Simulation summary

crystal	space group	system	method	remark	result	experiment
stannite Cu$_2$HgSnSe$_4$	I$\bar{4}$2m, no. 121	substitutional iodine impurity at the selenium site, 1 in 16	HSE06	-	calculated largest gap near E$_F$ 0.242 eV; calculated E$_{LUMO}$ − E$_{HOMO}$ 0.000 eV	undoped Cu2HgSnSe4 (stannite, I-42m): band gap 0.17 eV (300 K, direct)
NaBiTi$_2$O$_6$ (bismuth sodium titanate)	P4mm, no. 99	-	DD-r²SCANH	-	calculated largest gap near E$_F$ 4.453 eV; calculated E$_{LUMO}$ − E$_{HOMO}$ 4.453 eV	Bi0.5Na0.5TiO3 (rhombohedral perovskite, R3c): band gap 3.3 eV
Cd$_3$Hg$_2$Zn$_3$S$_8$	P3m1, no. 156	-	HSE06	-	calculated largest gap near E$_F$ 1.583 eV; calculated E$_{LUMO}$ − E$_{HOMO}$ 1.583 eV	-
Cd$_2$Hg$_2$Se$_3$Te	P1, no. 1	neutral selenium vacancy (site 3 of 3), 32-atom cell	N12-SX	-	calculated largest gap near E$_F$ 1.276 eV; calculated E$_{LUMO}$ − E$_{HOMO}$ 1.276 eV	-
zinc aluminate spinel	-	substitutional sulfur impurity at the oxygen site, 1 in 16	PBEsol	-	calculated largest gap near E$_F$ 2.849 eV; calculated E$_{LUMO}$ − E$_{HOMO}$ 2.849 eV	-
Mg3CdSe4	P-43m	Zn substituting for Cd, 1 in 8	r2SCAN	-	calculated largest gap near E$_F$ 2.633 eV; calculated E$_{LUMO}$ − E$_{HOMO}$ 2.633 eV	-
LiScTl$_2$F$_6$	Fm$\bar{3}$m, no. 225	-	DD-r²SCANH	-	calculated largest gap near E$_F$ 7.168 eV; calculated E$_{LUMO}$ − E$_{HOMO}$ 7.168 eV	-
Ga$_2$Al$_4$P$_3$As$_3$	P3m1, no. 156	-	HISS	-	calculated largest gap near E$_F$ 2.237 eV; calculated E$_{LUMO}$ − E$_{HOMO}$ 2.237 eV	-
Mg$_2$CdZn$_5$O$_8$	R3m, no. 160	-	r2SCAN	-	calculated largest gap near E$_F$ 0.726 eV; calculated E$_{LUMO}$ − E$_{HOMO}$ 0.726 eV	-
Ga6AlP4As3	Imm2	neutral Ga vacancy (site 5 of 6), 28-atom cell	HSE06	-	calculated largest gap near E$_F$ 1.504 eV; calculated E$_{LUMO}$ − E$_{HOMO}$ 0.000 eV	-
Ag2CO3	P21/m	Se substituting for C, 1 in 6	DD-r²SCANH	-	calculated largest gap near E$_F$ 2.963 eV; calculated E$_{LUMO}$ − E$_{HOMO}$ 2.963 eV	undoped Ag2CO3 (monoclinic, P21/m): band gap 2.5 eV
Ba$_4$CaF$_{10}$	I4/m, no. 87	-	DD-r²SCANH	-	calculated largest gap near E$_F$ 11.66 eV; calculated E$_{LUMO}$ − E$_{HOMO}$ 11.66 eV	-
YVO4	I41/amd	Pd substituting for Y, 1 in 8	PBEsol	doubtful	calculated largest gap near E$_F$ 1.058 eV	undoped YVO4 (zircon, I41/amd): band gap 3.8 eV (single crystal, optical absorption and reflectance)
CdHg2ZnS4	R3m	neutral S vacancy (next to 3 Cd and 1 Hg), 32-atom cell	PBEsol	-	calculated largest gap near E$_F$ 0.686 eV; calculated E$_{LUMO}$ − E$_{HOMO}$ 0.686 eV	-
Si$_2$N$_2$O (disilicon dinitride oxide)	Cmc2$_1$, no. 36	substitutional cobalt impurity at the silicon site, 1 in 16	HSE06	-	calculated largest gap near E$_F$ 3.075 eV; calculated E$_{LUMO}$ − E$_{HOMO}$ 1.931 eV; net spin magnetic moment per cell 5 Bohr magnetons; largest on-site spin moment 3.096 Bohr magnetons	-
Zn$_7$S$_4$Te$_3$	R3m, no. 160	neutral sulfur vacancy (site 2 of 4), 42-atom cell	r²SCANh	-	calculated largest gap near E$_F$ 0.931 eV; calculated E$_{LUMO}$ − E$_{HOMO}$ 0.931 eV	-
Pb$_3$O$_4$ (lead(II,IV) oxide)	Pbam, no. 55	substitutional cadmium impurity at the lead site (site 2 of 2), 1 in 12	HSE06	-	calculated largest gap near E$_F$ 2.098 eV; calculated E$_{LUMO}$ − E$_{HOMO}$ 2.098 eV	undoped Pb3O4 (red lead, P42/mbc): band gap 2.25 eV
InGa$_3$P$_3$As	Amm2, no. 38	neutral hydrogen interstitial, 32-atom cell	PBEsol	-	calculated largest gap near E$_F$ 0.883 eV; calculated E$_{LUMO}$ − E$_{HOMO}$ 0.000 eV	-
Zn$_3$Se$_2$Te	Imm2, no. 44	-	HSE06	-	calculated largest gap near E$_F$ 2.060 eV; calculated E$_{LUMO}$ − E$_{HOMO}$ 2.060 eV	-
NiSe$_2$V$_2$O$_{10}$	P$\bar{1}$, no. 2	neutral nickel-on-selenium antisite, 30-atom cell	HSE12s	-	calculated largest gap near E$_F$ 1.403 eV; calculated E$_{LUMO}$ − E$_{HOMO}$ 1.403 eV; net spin magnetic moment per cell 4 Bohr magnetons; largest on-site spin moment 1.776 Bohr magnetons	-
GaAl$_5$N$_6$	P3m1, no. 156	neutral nitrogen vacancy (site 4 of 6), 48-atom cell	HSEsol	doubtful	calculated largest gap near E$_F$ 2.864 eV; net spin magnetic moment per cell 0.500 Bohr magnetons; largest on-site spin moment 0.039 Bohr magnetons	-
Gd2Ti2O7	Fd-3m	Lu substituting for Gd, 1 in 8	DD-RSH-CAM	-	calculated largest gap near E$_F$ 5.521 eV; calculated E$_{LUMO}$ − E$_{HOMO}$ 5.521 eV; net spin magnetic moment per cell 49 Bohr magnetons; largest on-site spin moment 6.901 Bohr magnetons	undoped Gd2Ti2O7 (cubic pyrochlore, Fd-3m): band gap 3.5 eV
trigonal HfTiSnS6	P3m1	substitutional Zr on the Hf site (Zr_Hf), 1/4 substitution	r²SCAN+D3(BJ)	doubtful: the cells may differ in a second way, such as a distortion that only some of them made, so their differences needn't come from the stated change	calculated largest gap near E$_F$ 0.761 eV; calculated E$_{LUMO}$ − E$_{HOMO}$ 0.761 eV	-
In2Al5AsSb6	Imm2	neutral In-on-Al antisite (site 2 of 5), 28-atom cell	PBEsol	-	calculated largest gap near E$_F$ 0.612 eV; calculated E$_{LUMO}$ − E$_{HOMO}$ 0.612 eV	-